GGA-PBEsol run on Ti2Pt2GeSi [Pmn21], -0.5% uniaxial strain along [010] finished: cell volume per atom = 14.9 Å³/atom
GGA-PBEsol run on RbLiNb2S6 [R32] finished: mass density = 3.757 g/cc, average nearest-neighbour interatomic distance = 2.486 angstrom, lattice parameter a = 6.618 angstrom, unit-cell parameter c = 16.45 angstrom, average nearest-neighbor distance at the 3-coordinate Rb site = 3.052 angstrom
WC run on CdMnS2 [Cm] finished: magnetization M = 1.25 μB/atom
GGA-PBE run on AgInAsCl [I212121], +1% biaxial strain in the (001) plane finished: cell volume per atom = 30.1 Å³/atom
r2SCAN+SOC run on GaAlC [F-43m] finished: cell volume per atom = 13.7 Å³/atom
r²SCAN run on PdNi3Ge2Si2 [Pm] finished: cell volume per atom = 13.3 Å³/atom
HSE06@PBE run on corundum-type In2O3 [R-3c], -1.6% biaxial strain in the (0001) plane finished: theoretical minimum direct band gap = 2.739 eV; vs measured: unstrained In2O3 (bixbyite, Ia-3): band gap = 2.9 eV
PET-OMAD-S+D3(BJ) (machine-learned potential) run on Al4Te2SeS [P3m1] finished: polycrystalline shear modulus in the Voigt-Reuss-Hill approximation = 23.00 GPa, aggregate Young's modulus Y (VRH) = 56.73 GPa, elastic constant C11 = 86.07 GPa, elastic constant C12 = 23.03 GPa, elastic constant C13 = 13.55 GPa, elastic constant C33 = 56.14 GPa
GGA-PBE run on Be2YN2Cl [P-6m2], -1.6% biaxial strain in the (0001) plane finished: theoretical minimum direct band gap = 1.413 eV
HSE run on LaBiAl2O6 [I-42m], on the lattice of LaYAl2O6 finished: theoretical minimum direct band gap = 3.984 eV
PBE+U run on MnFeP2O8 [Pmc21] finished: lattice parameter a = 5.953 angstrom, unit-cell edge length b = 4.883 angstrom, unit-cell parameter c = 9.887 angstrom
PBE+D3(BJ) run on Ta2NbTe6 [Cm], +0.75% biaxial strain in the (100) plane finished: theoretical E_gap = 0.00 eV
WC run on YScBN3 [Imm2] finished: theoretical E_gap = 0.76 eV
SevenNet-l3i5 (machine-learned potential) run on LiAgGa2 [Fm-3m], on the lattice of LiPdGa2 finished: lowest q = 0 optical phonon frequency ν_opt (minus sign if imaginary) = 114.5 cm^-1
GGA-PBEsol run on ordered MnSe0.5Te0.5 [P-4m2], on the lattice of Cd2SeTe finished: average nearest-neighbour interatomic distance = 2.690 angstrom, average nearest-neighbor distance at the 4-coordinate Mn site = 2.729 angstrom
PBE0@PBE run on ordered In0.5Ga0.5N [Cm], +1.6% uniaxial strain along [100] finished: theoretical minimum direct band gap = 1.851 eV; vs measured: In0.5Ga0.5N (alloy, wurtzite, P63mc): band gap = 1.75 eV (film, 295 K, optical absorption)